compound & symmetry & case & experimental value & functional & remark & highest phonon wavenumber at q = 0 (without LO–TO splitting) [cm^-1] \\
\hline
Al2PSb & R3m & +3.6% shear strain between [1-100] and [11-20] & - & SevenNet-l3i5+D3(BJ) (machine-learned potential) & without LO-TO splitting & 395 \\
zincblende HgSe & - & +4.5% biaxial (001) strain at constant perpendicular cell length & unstrained HgSe (F-43m): highest zone-centre phonon 133 cm⁻¹ (90 K, Raman scattering) & Stillinger-Weber (force field) & without LO-TO splitting & 199 \\
rutile SnO$_2$ & #136 & - & highest zone-centre phonon 782 cm⁻¹ (rutile, single crystal, B2g) & DFT-PBEsol & without LO-TO splitting & 737 \\
tetragonal TiO$_2$ & #137 & keeping the HfO$_2$ lattice & unstrained TiO2 (P42/mnm): highest zone-centre phonon 828 cm⁻¹ (300 K, polarised Raman) & DFT-PBE & without LO-TO splitting & 558 \\
tetragonal TiCoCuAl & #99 & - & - & PET-OMat-S (machine-learned potential) & without LO-TO splitting & 309 \\
trigonal LiAlS$_2$ & #156 & - & - & DFT-PBEsol & without LO-TO splitting & 563 \\
CdHgSe2 & P3m1 & -4.5% biaxial strain in the (11-20) plane & - & DFT-PBEsol & without LO-TO splitting & 194 \\
monoclinic ordered PtGe$_{0.5}$Si$_{0.5}$ & #11 & - & - & PET-OMat-S (machine-learned potential) & without LO-TO splitting & 375 \\
monoclinic PdAu$_4$Cu$_3$Sn$_4$ & #12 & - & - & PET-OMAD-S (machine-learned potential) & without LO-TO splitting & 194 \\
BiAsSeTe2 & R3m & - & - & PET-MAD-S 1.6+D3(BJ) (machine-learned potential) & without LO-TO splitting & 203 \\
orthorhombic MoAg & #65 & - & - & DFT-PBEsol & without LO-TO splitting & 211 \\
4H-GeC & - & under biaxial strain of +2% in the (0001) plane & - & DFT-r2SCAN & without LO-TO splitting & 769 \\